{"formula": "FeCo₂Pd", "sg": "Pmmm, No. 47", "xc": "EAM (force field)", "mean atomic volume [Å3/atom]": 12.3}
{"formula": "RhCo₇", "sg": "C2/m, No. 12", "case": "uniaxial strain ε = +1% along [001]", "xc": "DFT-PBEsol", "mean atomic volume [Å3/atom]": 10.9}
{"formula": "Pb₂Si", "sg": "Imm2, No. 44", "case": "uniaxial strain ε = +0.75% along [100]", "xc": "LAK", "calculated band gap [eV]": 0.00}
{"formula": "YTaSe₄", "sg": "P6̄m2, No. 187", "xc": "DFT (LDA)", "remark": "doubtful: it includes the strain energy of another functional's geometry", "formation energy from the elements [eV per atom]": -0.89}
{"formula": "AlGa₄As₅", "sg": "R3m, No. 160", "xc": "GFN1-xTB (tight binding)", "VRH shear modulus G [GPa]": 29.34, "polycrystalline Young's modulus (Hill) [GPa]": 75.13, "Poisson's ratio (Hill)": 0.280, "empirically predicted hardness H_V [GPa]": 4.430, "longitudinal sound velocity v_l (polycrystalline) [km s⁻¹]": 4.478, "polycrystalline transverse sound velocity [km s⁻¹]": 2.474}
{"formula": "Ge₂ZrHfO₆", "sg": "Amm2, No. 38", "xc": "SCAN", "electron effective mass m* [m0]": 0.56}
{"formula": "TiTa₃Nb₂C₃", "sg": "Cm, No. 8", "case": "-1% isotropic strain within the (001) plane", "xc": "PET-OMat-S (machine-learned potential)", "strain energy E_s [meV atom⁻¹]": 4.194, "avg. in-plane stress (+ = tension) [GPa]": -4.890}
{"formula": "CuMnO₂", "sg": "C2/m, No. 12", "xc": "MACE-MPA-0 (machine-learned potential)", "remark": "not the ground state", "mean atomic volume [Å3/atom]": 12.3, "observed": "volume 11.38 Å³/atom (diffraction)"}
{"formula": "BaSrTi2O6", "sg": "Fm-3m", "xc": "DFT-PBE", "a-axis lattice constant [angstrom]": 7.969, "density [g/cc]": 5.468, "average nearest-neighbor distance ⟨d_NN⟩ [angstrom]": 2.157, "shortest Ba–neighbor distance in the first coordination shell [angstrom]": 2.818, "longest Ba bond length in the first coordination shell [angstrom]": 2.818}
{"formula": "WS2", "sg": "P63/mmc", "case": "+3.6% biaxial strain in the (0001) plane", "xc": "PET-OMat-S+D3(BJ) (machine-learned potential)", "mean atomic volume [Å3/atom]": 18.6, "observed": "unstrained WS2 (P63/mmc): volume 17.68 Å³/atom (diffraction)"}
{"formula": "TeMoO₆", "sg": "P4/mbm, No. 127", "xc": "CHGNet 0.3.0 (machine-learned potential)", "lowest optical phonon frequency at Γ (imaginary shown as negative) [cm^-1]": -76.42}
{"formula": "Ba2AlTaO6", "sg": "P4/mmm", "case": "-2% biaxial strain in the (100) plane", "xc": "DFT-PBEsol", "c lattice constant [angstrom]": 7.837, "density [g/cc]": 7.727, "average nearest-neighbor distance ⟨d_NN⟩ [angstrom]": 2.107, "shortest Ta–neighbor distance in the first coordination shell [angstrom]": 1.954, "longest Ta bond length in the first coordination shell [angstrom]": 2.025, "relative change in the (100) interplanar spacing [%]": 1.324}
{"formula": "TaSbO₅", "sg": "Cmcm, No. 63", "xc": "DFT-PBEsol", "remark": "doubtful", "c lattice constant [angstrom]": 7.426}
{"formula": "Ni₂PCl", "sg": "P4̄m2, No. 115", "xc": "PET-OMat-S (machine-learned potential)", "remark": "without LO-TO splitting", "highest-frequency Γ mode without LO–TO splitting [cm^-1]": 479}
{"formula": "CuGe2SnO5", "sg": "P3m1", "xc": "DFT (LDA)", "DOS within ~0.2 eV of E_F [states/eV per atom]": 0.282}
{"formula": "Nb₅MoC₃N₃", "sg": "P3m1, No. 156", "xc": "LAK", "DOS within ~0.4 eV of E_F [states/eV per atom]": 0.407}